At the HSE06@PBE level, a sheet of MoSe2 (-0.5% biaxial strain in its plane) shows a conduction band minimum below the vacuum level of 3.34 eV.
According to SevenNet-l3i5 (machine-learned potential), Al3 C5 Hf3 (P63/mmc) (+2% biaxial strain in the (10-10) plane) has a strain energy per atom of 11.19 meV/atom and a mean in-plane stress σ_∥ (positive = tensile) of 7.247 GPa.
At the DFT (PBE) level, Bi2 Sn1 Te4 (Cccm) shows a theoretical density of 6.884 g/cm³, an avg. NN distance r_NN of 3.152 Å, a unit-cell parameter a of 8.950 Å, a unit-cell parameter b of 12.59 Å and a lattice parameter c of 8.968 Å. Experimentally, Bi2 Sn1 Te4 (trigonal, R-3m) has a density of 7.49 g/cm³ (calculated from lattice parameters).
At the DFT-LDA level, Ge3 Pb1 (P-4m2) (on the lattice of SnGe3) shows a density of electronic states g(E) within roughly 0.2 eV on either side of the Fermi level of 0.095 states/eV per atom.
At the DFT (PBE) level, Cd1 S2 Zn1 (P-4m2) (-3% biaxial strain in the (001) plane) shows a volume of 22.4 Å³/atom.
At the DFT (PBE) level, Fe3Ni5 (Pmm2) shows a total magnetic moment per atom of 1.36 Bohr magnetons per atom.
At the PBE+U level, Hf1 O8 Ti2 Zr1 (Pm) (+0.8% biaxial strain in the (001) plane) (remark: doubtful) shows a directionally averaged hole effective mass (harmonic mean) of 2.622 m_e.
At the vdW-DF-cx level, HfZrO4 (P-4m2) (remark: doubtful) shows a directionally averaged hole effective mass (harmonic mean) of 1.587 m_e.
At the optB88-vdW level, rhombohedral MnBi2Se4 shows a max. atomic spin moment m_s of 4.422 μ_B. As measured, MnBi2Se4 (C2/m) has an ordered moment of 3.45 μB (single crystal, for Mn, 4.2 K, single-crystal neutron diffraction).
According to HSE06@PBE, Ge1 O4 Si1 (P-421m) (+2.4% biaxial strain in the (001) plane) has a calculated band gap of 4.69 eV.
At the DFT (PBEsol) level, O6 Sn1 Sr2 Ti1 (Fm-3m) (+1% uniaxial strain along [110]) shows a strain energy per atom of 0.862 meV/atom and a uniaxial stress (tension positive) of 2.427 GPa.
At the r2SCAN meta-GGA level, SiGe (P-6m2) (-1.5% biaxial strain in the (10-10) plane, other dimensions held) shows a minimum optical phonon frequency ω_min at the Γ point (imaginary modes negative) of 71.18 cm-1.
At the rigid-ion Morse (force field) level, t-zirconium(IV) oxide (-0.8% uniaxial strain along [100]) (remark: doubtful) shows a strain energy per atom of 0.769 meV/atom and a uniaxial stress (tension positive) of -2.864 GPa.
According to DFT (PBEsol), Ba1 Cl6 Sr2 (P-6) has a m_e* of 0.57 m_e.
At the r2SCAN meta-GGA level, Ge1 O8 Si2 Sn1 (C2) shows a m_e* of 0.59 m_e.
According to DFT (PBE), InGaZnO4 (indium gallium zinc oxide) (R3m) (-1.5% biaxial strain in the (0001) plane) has a perpendicular strain ε_⊥ along the (0001) normal of 1.394 %.
At the r2SCAN meta-GGA level, Cr1 N2 Zr1 (P-3m1) (remark: not the ground state) shows a calculated band gap of 0.00 eV.
At the DFT (PBEsol) level, Mg1 O6 Zn5 (C222) (+3% uniaxial strain along [001]) shows a longest Mg bond length in the first coordination shell of 1.970 Å and a mean strain normal to the load axis of -1.288 %.
According to DFT (PBEsol), Sc1 Y1 (P-6m2) (+2.4% biaxial strain in the (0001) plane) has a minimum optical phonon frequency ω_min at the Γ point (imaginary modes negative) of 118.4 cm-1.
At the r2SCAN meta-GGA level, As3 Ga4 P1 (Amm2) (-1.5% biaxial strain in the (001) plane) shows a m_e* of 0.09 m_e. As measured, GaP0.25As0.75 (alloy, F-43m) has an electron mass of 0.15 m_e (5.7e+18 carriers per cm³, 300 K, n-type, reflectivity and Faraday rotation).
At the DFT (PBE) level, Ga2 Pt1 (I4/mcm) shows a theoretical density of 10.88 g/cm³, an avg. NN distance r_NN of 2.662 Å, a unit-cell parameter a of 6.141 Å and an average of the 10 shortest interatomic distances from the Pt site of 2.698 Å.
At the PET-OMat-S (machine-learned potential) level, FeTi (Pm-3m) (remark: without LO-TO splitting) shows an ω_max(Γ) of 235 cm-1.
At the MS2 level, Cd6 S4 Se1 Te1 (P3m1) (remark: doubtful: so small a gap may close between the k-points) shows a calculated band gap of 0.07 eV.
According to MACE-MPA-0 (machine-learned potential), AlGaPAs (Pmm2) has a volume of 22.1 Å³/atom.
According to PET-OMat-S (machine-learned potential), rock-salt NaCl (Fm-3m) (-3% uniaxial strain along [111]) has a strain energy per atom of 2.073 meV/atom and a uniaxial stress (tension positive) of -0.930 GPa.
According to DFT (PBE), Cd1 S1 Se4 Zn4 (Imm2) (+1.2% shear strain between [001] and [100]) has a calculated min. direct gap of 1.214 eV.
At the GLLB-SC level, Ga8P7Sb (Cm) (+4.5% uniaxial strain along [010]) shows a m_e* of 0.18 m_e.
At the PBE+D3(BJ) level, WMoS3Se (P3m1) (-4.5% uniaxial strain along [0001]) shows a mean strain normal to the load axis of 0.282 %.
At the PBE+D3 level, Pb1 Se1 Te1 Zn1 (R3m) shows a calculated band gap of 0.93 eV.
At the r2SCANh level, cubic cadmium(II) telluride (F-43m) shows a calculated band gap of 1.79 eV. When it is measured, the band gap is 1.44 eV (β, 300 K).
At the DFT (PBE) level, Br1 Cl5 Cs2 Pb2 (Cmmm) (+3% shear strain between [010] and [100]) shows a calculated min. direct gap of 1.791 eV.
According to DFT (PBE), AuAgSn2 (P-6m2) has a density of electronic states g(E) within roughly 0.2 eV on either side of the Fermi level of 0.388 states/eV per atom.